Computed values

According to HSE, rhombohedral C60 polymer (C) has a calculated Eg of 1.32 eV. When C (phase not stated) is measured, the band gap is 5.47 eV (300 K).

At the r²SCAN level, the (-111) surface of Zn15PdO16 (space group P1) shows a specific surface energy of 1.09 J m⁻².

According to r²SCAN, SnMg2Gd (space group I4/mmm) has an incompressibility of 48 GPa.

At the r²SCAN level, Ti3Zr12CuPb16O48 (space group P1) shows a theoretical density of 7.96 g/cm³, a signed distance to the hull of all other phases (positive above) of 58 meV atom⁻¹, an E_coh of 5.88 eV per atom and a DOS at EF of 0.14 per eV per atom.

At the r²SCAN level, NaBO2 (space group R-3c) shows a volume of 10.7 Å^3/atom. When it is measured, the volume is 11.08 Å³/atom (diffraction).

At the r²SCAN level, U3K4O10 (space group I4/mmm) shows a calculated electronic band gap with the voids filled by Li atoms of 1.19 eV.

At the HSE level, CsNdS2 (space group P63/mmc) (remark: 4f levels left out) shows a calculated min. direct gap of 3.54 eV and a calculated band gap with SOC of 3.05 eV.

At the HSE level, Ag2B2TeS3 (space group C2) shows a calculated min. direct gap of 2.27 eV and a calculated band gap with SOC of 1.96 eV.

At the r²SCAN level, a (10-10)-oriented surface of CuTi5Sb3 (space group P63/mcm) shows a specific surface energy of 1.24 J m⁻².

At the r²SCAN+rVV10 level, ZrPbO4 (space group I41/a) shows a shear modulus of 45 GPa and a Young's modulus of 125 GPa.

At the HSE level, ilmenite-type ZnSnO3 (space group R-3) shows a volume of 11.4 Å^3/atom.

At the r²SCAN level, alpha-InCuSe2 (spin-restricted) shows an E_f of -0.56 eV per atom. Measurements on InCuSe2 (I-42d) find a formation enthalpy of -200 kJ/mol.